First-principles data

[HSE06] wurtzite InAs, (10-10) face, 11.3 Å slab: electron affinity = 4.13 eV [experimental value: InAs (F-43m): electron affinity = 4.9 eV]
[PBE+D3(BJ)] ScSb3Se2Te4 in Pm, sheet, 2 layers (remark: doubtful): electron affinity = 4.94 eV